First-principles data

SiGe7 (space group P-4m2) by SCAN -> volume per atom 22.4 Å³/atom
Co2ZnGa (space group I4/mmm) by PBEsol+DMFT -> calculated energy band gap 0.00 eV
NiZnC4N4 (space group P4_2/mcm), under 9 GPa by HSE06 hybrid DFT -> volume per atom 14.1 Å³/atom
Au7In2Ga2 (space group C2/m), under 5 GPa by DFT (PBEsol) -> density of states N(E) averaged over approximately E_F ± 0.4 eV 0.275 states/eV per atom
MnCo4Ga5 (space group P4/mmm) by PET-OMat-S (machine-learned potential) -> lowest optical phonon frequency at Γ (imaginary shown as negative) 65.78 cm-1
MgCd7S4Se4 (space group P3m1) by r2SCAN meta-GGA -> calculated energy band gap 1.24 eV
TaNbMoS6 (space group Cm) by r2SCAN+D3(BJ) -> volume per atom 19.4 Å³/atom
VPt (space group Pm-3m) by GAM -> net magnetization 1.37 Bohr magnetons per atom
La2Zr2O7 (space group C2/m), -1.5% biaxial strain in the (001) plane by r2SCAN meta-GGA -> calculated energy band gap 4.65 eV
Ni5Al (space group Pmmn) by HISS (remark: doubtful: it relaxed to a cell whose proportions differ from the given one's by over 8%) -> volume per atom 12.0 Å³/atom
CaB2F8 (space group P-3m1) by DFT-LDA -> volume per atom 10.5 Å³/atom [experiment: CaB2F8 (Pbca): volume = 12.56 Å³/atom (diffraction)]
YSc2Pd3 (space group P4/mmm) by r2SCAN meta-GGA -> formation energy -0.92 eV per atom
Na5InF8 (space group I-4) by rSCAN (remark: doubtful: it includes the strain energy of another functional's geometry) -> energy difference ΔE with respect to the R-3m phase 1.27 meV per atom
IrRu7 (space group Fm-3m), on the lattice of IrNi7 by DFT (PBEsol) -> mean NN distance 2.494 Å, mean Ru-site bond distance (CN = 12) 2.494 Å
Hf3SiO (space group Cmcm), cell parameters taken from Ti3SiO by DFT (PBEsol) -> calculated energy band gap 0.00 eV
CdZrF6 (space group Cmme), cell parameters taken from PbZrF6 by HLE16 (remark: doubtful) -> hole effective mass (harmonic mean over directions) 2.948 mₑ
Cu3Ag (space group Pmm2) by r2SCAN meta-GGA -> formation energy 0.12 eV per atom
Mn2Fe3Pt3 (space group R3m), at 12 GPa by r2SCAN meta-GGA -> volume per atom 13.3 Å³/atom
AsInS2 (space group R3m) by PET-OMAD-S (machine-learned potential) (remark: doubtful: it relaxed to a cell whose proportions differ from the given one's by over 8%) -> shear modulus (VRH average) 19.60 GPa, Young's modulus (Voigt–Reuss–Hill average) 49.78 GPa, elastic modulus C11 67.35 GPa, elastic modulus C12 25.48 GPa, elastic modulus C13 22.88 GPa, elastic modulus C33 50.84 GPa
C30H32N2O2 (space group P-1), under 2 GPa by PET-MAD-S 1.6+D3(BJ) (machine-learned potential) -> lowest optical phonon frequency at Γ (imaginary shown as negative) 46.91 cm-1
Zr2Pt6B (space group Fm-3m) by r2SCAN meta-GGA -> crystal density 16.04 g cm⁻³, mean NN distance 2.313 Å, lattice constant a 8.265 Å, mean Zr-site bond distance (CN = 12) 2.923 Å
YZnSn2 (space group P4/nmm) by PET-MAD-S 1.6 (machine-learned potential) -> volume per atom 23.3 Å³/atom
Ge3Si4C5 (space group P3m1) by PET-OMat-S (machine-learned potential) -> volume per atom 12.8 Å³/atom
Sr2HfPtO6 (space group Fm-3m), under 10 GPa by DFT (PBEsol) (remark: doubtful) -> hole effective mass (harmonic mean over directions) 1.540 mₑ